DFT results

PBEsol run on NdNi4Ag in F-43m (remark: doubtful) finished: density = 9.776 g/cm³, mean distance to the nearest neighbour = 2.576 Å, lattice constant a = 6.916 Å, mean distance from the Ag site to its 16 nearest neighbours = 2.898 Å
PBEsol run on CsScO2 in P63/mmc finished: density = 5.560 g/cm³, mean distance to the nearest neighbour = 2.373 Å, lattice constant a = 3.306 Å, lattice constant c = 13.25 Å, mean distance from the Sc site to its 6 nearest neighbours = 2.176 Å
r2SCAN run on Na2SnSTe2 in P3m1 finished: density = 4.503 g/cm³, mean distance to the nearest neighbour = 2.956 Å, lattice constant a = 4.057 Å, lattice constant c = 11.69 Å, mean distance from the Na site to its 6 nearest neighbours = 3.147 Å
r2SCAN run on RbAgAu2Se2 in C2/m finished: density = 6.852 g/cm³, mean distance to the nearest neighbour = 2.649 Å, lattice constant a = 10.01 Å, lattice constant b = 6.328 Å, lattice constant c = 5.713 Å, β of the conventional cell = 93.99 °
r2SCAN run on Ga3PO7 in R3m finished: density = 4.812 g/cm³, mean distance to the nearest neighbour = 1.712 Å, lattice constant a = 7.903 Å, lattice constant c = 6.739 Å, mean distance from the Ga site to its 5 nearest neighbours = 1.932 Å; vs experiment: density = 4.843 g/cm³ (trigonal, calculated from X-ray cell), a = 7.885, c = 6.727 Å (293 K, diffraction)
r2SCAN run on MgPt5P in P4/mmm finished: density = 16.09 g/cm³, mean distance to the nearest neighbour = 2.527 Å, lattice constant a = 3.908 Å, lattice constant c = 6.964 Å, mean distance from the Mg site to its 12 nearest neighbours = 2.801 Å
r2SCAN run on LaScO3 in P6_3/mmc finished: density = 5.105 g/cm³, mean distance to the nearest neighbour = 2.131 Å, lattice constant a = 3.759 Å, lattice constant c = 12.33 Å, mean distance from the Sc site to its 5 nearest neighbours = 2.111 Å; vs experiment: LaScO3 (perovskite, Pnma): density = 5.786 g/cm³ (from unit-cell volume)
r2SCAN run on HfPtNi2 in P4/mmm finished: density = 14.73 g/cm³, mean distance to the nearest neighbour = 2.684 Å, lattice constant a = 3.843 Å, lattice constant c = 3.749 Å, mean distance from the Ni site to its 12 nearest neighbours = 2.695 Å
r2SCAN run on Ga7P2N2Sb3 in R3m finished: density = 5.319 g/cm³, mean distance to the nearest neighbour = 2.275 Å, lattice constant a = 3.893 Å, lattice constant c = 67.30 Å, mean distance from the N site to its 4 nearest neighbours = 2.201 Å
r2SCAN run on InGaAl2Sb2As2 in Cm finished: density = 4.821 g/cm³, mean distance to the nearest neighbour = 2.544 Å, lattice constant a = 14.05 Å, lattice constant b = 4.250 Å, lattice constant c = 7.404 Å, β of the conventional cell = 100.1 °
r2SCAN run on IrAg7 in Fm-3m finished: density = 11.75 g/cm³, mean distance to the nearest neighbour = 2.871 Å, lattice constant a = 8.120 Å, mean distance from the Ag site to its 12 nearest neighbours = 2.871 Å
r2SCAN run on NaSbO2 in C2/c finished: density = 4.749 g/cm³, mean distance to the nearest neighbour = 2.055 Å, lattice constant a = 7.512 Å, lattice constant b = 7.595 Å, lattice constant c = 5.547 Å, β of the conventional cell = 128.6 °